First-principles data

- LiCa2Y3S6 (space group #12): GGA-PBEsol DOS within ~0.4 eV of EF 0.288 states/eV per atom, isotropic shear modulus μ (Hill approximation) 46.49 GPa, Young's modulus (Voigt–Reuss–Hill average) 114.7 GPa, highest phonon frequency at q = 0 for the cell used in the calculation 297.7 1/cm, enthalpy of mixing ΔH_mix from the R-3m end members CaYS2 and LiYS2 -6.002 meV per atom, Poisson's ratio νH in the Hill approximation 0.233
- NbNi9Cu2 (space group #123), vanadium replacing Nb, 1 in every 4 substituted: r²SCAN DOS within ~0.4 eV of EF 0.935 states/eV per atom, near-EF spin polarization -51.70 %, total magnetization of the cell 13.16 μB, maximum local spin moment 0.688 μB
- NbCo4Ag (space group F-43m), neutral Nb-on-Ag antisite, 24-atom cell: r²SCAN DOS within ~0.4 eV of EF 0.951 states/eV per atom, near-EF spin polarization -32.88 %, total magnetization of the cell 26.1 μB, maximum local spin moment 1.806 μB
- TiCu3 (space group #194), Li replacing Cu, 1 in every 18 substituted: r²SCAN+rVV10 DOS within ~0.4 eV of EF 0.821 states/eV per atom
- SrMg5Y4 (space group #123), neutral Mg vacancy defect (site 3 of 3), 40-atom simulation cell: SCAN+rVV10 DOS within ~0.4 eV of EF 1.002 states/eV per atom
- L1₁-ordered PtCu, Sn replacing Pt, 6.25% Sn substitution: r²SCAN+SOC DOS within ~0.4 eV of EF 0.462 states/eV per atom
- Sn2Ge3C (space group #8): AM05 DOS within ~0.4 eV of EF 0.160 states/eV per atom
- Sc4TiN4 (space group I4/m), W substituting for Sc, 1 in 16: HSE DOS within ~0.4 eV of EF 0.336 states/eV per atom
- D019 Fe3Ge: HSE DOS within ~0.4 eV of EF 0.335 states/eV per atom, near-EF spin polarization -35.86 %, maximum local spin moment 3.106 μB [lab value: ordered moment = 2 μB (hexagonal kagome, Mn3Sn type, for Fe)]
- Ti3Sb (space group #140): HISS DOS within ~0.4 eV of EF 0.661 states/eV per atom
- CuAgV2O6 (space group Immm): GGA-PBEsol DOS within ~0.4 eV of EF 0.383 states/eV per atom
- CaNiGe (space group P4/nmm), In substituting for Ge, 1 in 8: optB88-vdW DOS within ~0.4 eV of EF 0.692 states/eV per atom
- Sc2IrPt3 (space group #166): HSE DOS within ~0.4 eV of EF 0.732 states/eV per atom, isotropic shear modulus μ (Hill approximation) 80.24 GPa, Young's modulus (Voigt–Reuss–Hill average) 213.1 GPa, C11 338.0 GPa, C12 163.2 GPa, C13 130.1 GPa
- TaNbSi3C5 (space group #156), Sb replacing Ta, 1 in every 4 substituted: r²SCAN DOS within ~0.4 eV of EF 0.281 states/eV per atom
- Mn3ZnC (space group #221), P replacing C, 14.3% P substitution: r²SCAN DOS within ~0.4 eV of EF 0.600 states/eV per atom, near-EF spin polarization -4.58 %, total magnetization of the cell 60.69 μB, maximum local spin moment 3.051 μB
- Ni3N (space group #182), P replacing N, 25% P substitution: r²SCAN DOS within ~0.4 eV of EF 0.625 states/eV per atom
- La5Ge2Sb (space group #69): DFT-LDA DOS within ~0.4 eV of EF 1.143 states/eV per atom
- Lu5Ga3O (space group #69): r²SCAN+rVV10 DOS within ~0.4 eV of EF 0.371 states/eV per atom
- Hf8Al2C3N3 (space group P-3m1), O substituting for N (site 2 of 2), 1 in 9: GGA-PBEsol DOS within ~0.4 eV of EF 0.271 states/eV per atom
- Ca2Au3InAl2Ga2 (space group #24): vdW-DF2 DOS within ~0.4 eV of EF 0.412 states/eV per atom
- W2IrRh (space group I4/mmm): HSEsol DOS within ~0.4 eV of EF 0.359 states/eV per atom
- Co2CuAl3 (space group #123), Ni replacing Cu, 1 in every 4 substituted: HSE DOS within ~0.4 eV of EF 0.227 states/eV per atom
- Ta3Nb2 (space group I4/mmm), Sc substituting for Ta (next to 4 Nb and 4 Ta), 1 in 15: GGA-PBEsol DOS within ~0.4 eV of EF 1.363 states/eV per atom
- Au4InSn5 (space group #12), Ag replacing Au (next to 2 In and 4 Sn), 1 in every 20 substituted: optPBE-vdW DOS within ~0.4 eV of EF 0.398 states/eV per atom
- VPdAu (space group #15): HSE DOS within ~0.4 eV of EF 0.482 states/eV per atom
- Ti2RhGa3 (space group #194), Pb replacing Ga (11-fold site), 1 in every 18 substituted: r²SCAN DOS within ~0.4 eV of EF 0.557 states/eV per atom
- Cu4ZnSn (space group F-43m), Ga substituting for Sn, 1 in 4: HSE DOS within ~0.4 eV of EF 0.282 states/eV per atom
- RhSi2 (space group #12): MS-PBEl DOS within ~0.4 eV of EF 0.261 states/eV per atom
- rock-salt ZrN, Ce replacing Zr, 1 in every 16 substituted: r²SCAN+SOC DOS within ~0.4 eV of EF 0.362 states/eV per atom
- La4YSe5 (space group #139), Te replacing Se (next to 6 La), 1 in every 25 substituted: HSE DOS within ~0.4 eV of EF 0.435 states/eV per atom
- CaHf2Ir2 (space group #69): r²SCAN DOS within ~0.4 eV of EF 0.587 states/eV per atom
- Ir21Al2Cd (space group #71): HSE DOS within ~0.4 eV of EF 0.575 states/eV per atom